First-principles data

We ran PBEsol on wurtzite beryllia (P63mc, hexagonal) ((10-10) in-plane biaxial strain of +0.8%) and found that its calculated direct band gap is 7.326 eV. When unstrained BeO (wurtzite, P63mc) is measured, the band gap is 10.6 eV. When rutile stannic oxide (P42/mnm, tetragonal) ((001) in-plane biaxial strain of +1%) is calculated with MACE-MPA-0 (machine-learned potential), the volume per atom is 12.7 Å³/atom. In the lab, unstrained SnO2 (P42/mnm) shows a volume of 11.91 Å³/atom (diffraction). When tetragonal ordered RbCuSe0.5Te0.5 (P4mm, tetragonal) is calculated with PBEsol, the volume per atom is 26.2 Å³/atom. We ran PBE+D2 on CdSiN2 (P-6m2) (on the lattice of ZnSiN2) and found that its calculated energy gap is 0.00 eV. We ran r²SCAN on β-trisilicon tetranitride (P63/m, hexagonal) (initial space group P63/m) and found that its lowest q = 0 optical phonon frequency ν_opt (minus sign if imaginary) is 185.3 cm⁻¹ and its one-third of the trace of the high-frequency dielectric tensor is 4.004. In the lab, Si3N4 (P63/m) shows an electronic permittivity of 4. We ran r2SCAN+D3(BJ) on La2YLuO6 (Pm) (+1.6% biaxial strain in the (100) plane) and found that its calculated energy gap is 4.29 eV. When CdMgSSe (P3m1) (-0.75% biaxial strain in the (0001) plane) is calculated with PBE, the lattice constant a is 4.195 angstrom, the lattice constant c is 6.877 angstrom, the ρ_calc is 3.925 g/cm^3, the average distance from each atom to its closest neighbor is 2.518 angstrom, the minimum first-shell coordination distance d_min of Mg is 2.462 angstrom and the longest Mg–neighbour distance in the first coordination sphere is 2.574 angstrom. When trigonal AlBN2 (P3m1, trigonal) ((0001) in-plane biaxial strain of +3%) is calculated with GLLB-SC, the directionally averaged hole effective mass (harmonic mean) is 0.779 m_0. We ran PBE on monoclinic TaNb2VO10 (Pm, monoclinic) and found that its calculated direct band gap is 1.271 eV. We ran PBEsol on orthorhombic ordered Sn0.5Si1.5GeC (Pmm2, orthorhombic) (uniaxial [010] strain of -0.75%) and found that its volume per atom is 16.2 Å³/atom. We ran HSEsol on a two-dimensional crystal of SnO (stannous oxide) and found that its calculated energy gap is 3.29 eV. When rhombohedral AgInTe2 (silver indium ditelluride) (R3m, rhombohedral) ((11-20) in-plane biaxial strain of -0.8%) is calculated with PBEsol, the volume per atom is 26.5 Å³/atom. In experiments on unstrained AgInTe2 (I-42d), the volume is 33.02 Å³/atom (diffraction). We ran GFN1-xTB (tight binding) on rutile titania (P42/mnm, tetragonal) ((100) in-plane biaxial strain of -2.4%) and found that its E(ε) − E(0) is 8.393 meV atom⁻¹ and its half-trace of the in-plane stress tensor (compression negative) is -6.031 GPa. We ran RPBE on Cs3Rb5O4 (Cm) (Cm order with 58% unlike pairs) (remark: doubtful: it includes the strain energy of another functional's geometry) and found that its formation enthalpy is -0.76 eV/atom. We ran r²SCAN on orthorhombic Hg2ZnSeTe2 (Imm2, orthorhombic) (remark: doubtful: it includes the strain energy of another functional's geometry) and found that its formation enthalpy is -0.34 eV/atom. When hexagonal NbWS4 (P-6m2, hexagonal) ((0001) in-plane biaxial strain of -1%) is calculated with LDA, the volume per atom is 17.3 Å³/atom. We ran r²SCAN on Li4Cl3Br (C2/m) (+1.2% biaxial strain in the (010) plane) and found that its effective mass of electrons is 0.47 m_0. When tetragonal SrCa6Ge (P4/mmm, tetragonal) is calculated with PBEsol, the formation enthalpy is -0.10 eV/atom. We ran PBE on cubic V3Mn3B (Fd-3m, cubic) and found that its lattice constant a is 10.93 angstrom. We ran LDA on orthorhombic ordered Sn0.5Ge0.5O2 (Cmmm, orthorhombic) and found that its calculated energy gap is 1.21 eV. We ran PET-MAD-S 1.6 (machine-learned potential) on hexagonal Na3Bi (P63/mmc) and found that its volume per atom is 29.1 Å³/atom. We ran PBE on monoclinic ordered Ge0.5Si0.5O2 (P21/c, monoclinic) and found that its volume per atom is 8.9 Å³/atom. When monoclinic ordered Mg0.5Zn0.5Al2O4 (Cm, monoclinic) ((001) in-plane biaxial strain of +0.75%) is calculated with r²SCAN (remark: doubtful), the directionally averaged hole effective mass (harmonic mean) is 5.180 m_0. We ran r²SCAN on a two-dimensional crystal of CdSeMoO6 and found that its EA is 5.11 eV. When orthorhombic Ca3GeSe4 (Pmmm, orthorhombic) is calculated with PBEsol, the lowest q = 0 optical phonon frequency ν_opt (minus sign if imaginary) is -86.69 cm⁻¹. We ran PBE on trigonal Mg2ZnS3 (P-3m1, trigonal) (remark: without LO-TO splitting) and found that its top zone-centre optical mode is 370 cm⁻¹. We ran HSE06@PBE on tetragonal ordered W0.75Mo0.25O3 (P4, tetragonal) and found that its calculated direct band gap is 2.055 eV. When Si (elemental silicon) is calculated with HSE06, the calculated energy gap is 1.31 eV. Measurements on it find a band gap of 1.11 eV (300 K). When Al6NP2As3 (P3m1) is calculated with MACE-MPA-0 (machine-learned potential), the C44 is 34.92 GPa, the polycrystalline Poisson's ratio ν (Hill average) is 0.354, the HV (empirical estimate) is 4.171 GPa, the aggregate compressional wave velocity VP is 6.226 km/s, the S-wave velocity of the polycrystalline material is 2.962 km/s and the elastic Debye temperature θD is 363.4 K. We ran PBE on α-BFO and found that its lattice constant a is 5.620 angstrom, its lattice constant c is 14.03 angstrom, its ρ_calc is 8.119 g/cm^3 and its average distance from each atom to its closest neighbor is 2.022 angstrom. When it is measured, a = 5.572, c = 13.853 Å (295 K, X-ray powder diffraction) and the density is 8.39 g/cm³ (polycrystal, X-ray). We ran PET-OMat-S (machine-learned potential) on KMnSb (P4/nmm) and found that its VRH shear modulus G is 13.06 GPa, its Young's modulus (Voigt–Reuss–Hill average) is 33.05 GPa, its polycrystalline Poisson's ratio ν (Hill average) is 0.266, its aggregate compressional wave velocity VP is 3.254 km/s, its S-wave velocity of the polycrystalline material is 1.838 km/s and its elastic Debye temperature θD is 193.9 K. When rhombohedral NaBiH6 (R-3, rhombohedral) ((0001) in-plane biaxial strain of +0.75%) is calculated with r²SCAN (remark: doubtful: the gap is so narrow that the bands may be crossed or inverted), the calculated direct band gap is 0.202 eV.